Simulation summary

ZrRuPtSi2 (I-4m2, no. 119) | DFT (PBEsol) | average volume per atom 15 Å³/atom
KScSn2O6 (P4/mmm, no. 123) | DFT (PBE) | average volume per atom 13 Å³/atom
titanium disulphide (TiS2) (P-3m1, no. 164), +2% (0001) biaxial strain | PBE+D3(BJ) | average electron speed at the Fermi level 2.903 10⁵ m/s | E(ε) − E(0) 6.798 meV atom⁻¹ | half-trace of the in-plane stress tensor (compression negative) 3.216 GPa
V2Ti2CN (Pm) | MS2 | DOS near E_F (about ±0.2 eV) 0.535 states/eV per atom
silver gallium disulfide (AgGaS2) (Pmn2_1, no. 31), at the lattice parameters of InGaS2 | DFT (PBEsol) | average nearest-neighbour interatomic distance 2.265 angstrom | average of the 4 shortest interatomic distances from the Ag site 2.529 angstrom
chalcopyrite MgSnAs2 (I-42d) | r²SCAN+D3(BJ) | Debye temperature from elastic wave velocities 262.3 K
BN (P-6m2) | rev-vdW-DF2 | K_0 140 GPa; vs lab value: BN (cubic, F-43m): bulk modulus 369 GPa
Ge2C (I4/mmm) | MACE-MPA-0 (machine-learned potential) (remark: doubtful: it includes the strain energy of another functional's geometry) | enthalpy of formation 1.3 eV atom⁻¹
ordered Cd0.5Zn0.5Te (P3m1, no. 156), +2% biaxial (0001) strain at constant perpendicular cell length | DFT (PBE) | CBM effective mass 0.06 m0
tetragonal SrSnO3 (I4/mcm) | SevenNet-l3i5 (machine-learned potential) | average volume per atom 14 Å³/atom; vs lab value: SrSnO3 (Pnma): volume 13.13 Å³/atom (diffraction)
In3AlB2N6 (Cm) | DFT (r2SCAN) | average of the 4 shortest interatomic distances from the In site 2.137 angstrom
TiSiC2 (P3m1, no. 156), +2% biaxial (0001) strain at constant perpendicular cell length | DFT-LDA (remark: without LO-TO splitting) | highest optical phonon frequency at Γ 702 1/cm
ordered Ta0.2Nb0.8N (Amm2, no. 38), +0.75% (001) biaxial strain | DFT (r2SCAN) | a 2.901 angstrom | b-axis length 2.973 angstrom | lattice constant c 25.44 angstrom | volumetric mass density 9.424 g/cm^3 | average nearest-neighbour interatomic distance 2.230 angstrom | d_min(N–first shell) 2.212 angstrom
2H-silver gallate | HSE06@PBE | computed minimum direct energy gap 3.185 eV; vs lab value: AgGaO2 (Pna21): band gap 2.2 eV (powder)
zinc-blende CdTe (F-43m), +1% uniaxial strain along [111] | PBE+D3(BJ) | E(ε) − E(0) 0.513 meV atom⁻¹ | uniaxial stress σ (positive in tension) 0.472 GPa
matlockite-type bismuth(III) oxychloride, ε_[001] = +2%, uniaxial | PBE+D3(BJ) | average volume per atom 19 Å³/atom; vs lab value: unstrained BiOCl (P4/nmm): volume 18.49 Å³/atom (293 K, diffraction)
NbPtSe4 (P2/m, no. 10) | PBE+D3(BJ) | DOS near E_F (about ±0.2 eV) 0.609 states/eV per atom
CdGaGeH (P3m1, no. 156) | DFT (PBE) | volumetric mass density 5.680 g/cm^3 | a 4.006 angstrom | lattice constant c 5.380 angstrom | average of the 3 shortest interatomic distances from the Cd site 2.469 angstrom
TiSnS4 (Imma, no. 74), +5.4% shear, axes [010] and [001] | DFT (PBEsol) | average nearest-neighbour interatomic distance 2.454 angstrom | d_min(Sn–first shell) 2.540 angstrom | longest Sn bond length in the first coordination shell 2.636 angstrom
ordered PbS0.4Te0.6 (I4/mmm, no. 139) | PET-MAD-S 1.6 (machine-learned potential) | minimum optical phonon frequency ω_min at the Γ point (imaginary modes negative) -83.85 1/cm
CoPtGeSi (Pmm2, no. 25) | PET-OMat-S (machine-learned potential) | enthalpy of formation -0.3 eV atom⁻¹
lead(II) zirconate (PbZrO3) (Pm-3m, no. 221), at the lattice parameters of PbTiO3 | hybrid DFT (HSE06) | computed VBM–CBM gap 3.5 eV
GaAlO3 (R32) | GW (G₀W₀@PBE) | computed minimum direct energy gap 6.040 eV; vs lab value: GaAlO3 (alloy, R-3c): band gap 6.45 eV (film, XPS energy-loss onset)
WGeSiO6 (P2, no. 3) | PET-OMat-S (machine-learned potential) | minimum optical phonon frequency ω_min at the Γ point (imaginary modes negative) 38.39 1/cm
TlGaSeTe (P4mm, no. 99), under an applied pressure of 4 GPa | DFT (PBEsol) (remark: doubtful) | lattice constant c 7.819 angstrom | d_min(Se–first shell) 2.731 angstrom | longest Se bond length in the first coordination shell 2.731 angstrom
InAlAsSb (R3m), on the lattice of GaAlAsSb | DFT (PBE) (remark: without LO-TO splitting) | highest optical phonon frequency at Γ 328 1/cm
TaWMo6 (Pm, no. 6), +0.5% (001) biaxial strain | EAM (force field) | E(ε) − E(0) 1.098 meV atom⁻¹ | half-trace of the in-plane stress tensor (compression negative) 2.193 GPa
dicopper sulfide (Cu2S) (Pn-3m, no. 224) | DFT (PBEsol) | computed VBM–CBM gap 1.4 eV; vs lab value: Cu2S (P21/c): band gap 1.2 eV (indirect)
La3GeN3O2 (Fmm2) | DFT (r2SCAN) | average volume per atom 15 Å³/atom
alpha-strontium disilicide | DFT (r2SCAN) | G_Hill 35.21 GPa | Young's modulus (Voigt–Reuss–Hill average) 89.10 GPa | C11 91.50 GPa | C12 49.19 GPa | C44 49.53 GPa | VRH Poisson's ratio 0.265
PbAs2S4 (Pnma, no. 62), under an applied pressure of 6 GPa | DFT (PBE) | computed VBM–CBM gap 0.5 eV
In8Te3Se3S2 (P3m1, no. 156), ε_[1-100] = +1.2%, uniaxial | PET-OMat-S+D3(BJ) (machine-learned potential) | E(ε) − E(0) 0.655 meV atom⁻¹ | uniaxial stress σ (positive in tension) 0.569 GPa